Computed values

[GFN1-xTB (tight binding)] GaN in P4_2/mnm: volume = 14 A^3/atom [experiment: GaN (P63mc): volume = 11.52 Å³/atom (diffraction)]
[PET-OMat-S (machine-learned potential)] SrPd2ZnAl in I-4m2 (remark: without LO-TO splitting): highest optical phonon frequency at Γ = 242 1/cm
[PBEsol+DMFT] cubic TlMnCl3: long-time d-shell moment in the paramagnet (maximum over sites) = 4.843 μB, instantaneous d-shell moment (maximum over sites) = 4.858 μB
[optB88-vdW] HfOS in P2_13, under uniaxial strain of -3% in the [001] direction: calculated direct band gap = 3.346 eV
[DFT-r2SCAN] TaTi3C2Ge2 in Pmm2, -0.8% uniaxial strain along [001]: unit-cell edge length a = 3.055 Å, b = 5.764 Å, unit-cell parameter c = 6.463 Å, ρ = 7.206 g/cc, mean nearest-neighbor separation = 2.303 Å, shortest bond length from Ta to its first coordination sphere = 2.233 Å
[DFT-HSE06] Ca3P2 in P6_3/mmc: calculated band-gap energy = 2.3 eV
[GW (G0W0@r²SCAN)] coesite (SiO2) in C2/c, -1.6% biaxial strain parallel to (010): calculated direct band gap = 9.312 eV [experiment: unstrained SiO2 (P42/mnm): optical gap = 8.75 eV (single crystal, 290 K, optical absorption threshold)]
[DFT-HSE06] PdAu2Sn4 in R-3m, cell parameters taken from PdAu2In4: calculated band-gap energy = 0.0 eV
[r²SCAN+rVV10] GeSc4Se7 in P-3m1, under uniaxial strain of +0.75% in the [11-20] direction: E_strained − E_unstrained = 0.361 meV per atom, axial stress under uniaxial loading (tensile positive) = 0.693 GPa
[DFT-PBEsol] ordered Mg0.5Zn0.5O in I-42d, -0.75% biaxial strain parallel to (001): unit-cell edge length a = 4.508 Å, unit-cell parameter c = 9.290 Å, ρ = 4.280 g/cc, mean nearest-neighbor separation = 1.969 Å, shortest bond length from O to its first coordination sphere = 1.966 Å, longest O–neighbour distance in the first coordination sphere = 1.978 Å
[DFT-HSE06] MgCdZnSe3 in P6_3mc: E_onset (α = 10 μm⁻¹) = 3.702 eV, R(589 nm) = 17.62 %, index of refraction n for 589 nm light = 2.447, extinction coefficient at 589 nm = 0.006, index of refraction n for 193 nm light = 2.331, extinction coefficient at 193 nm = 1.381
[HSEsol] YLuSi2 in Amm2: Fermi-surface average of v_F = 5.833 10⁵ m/s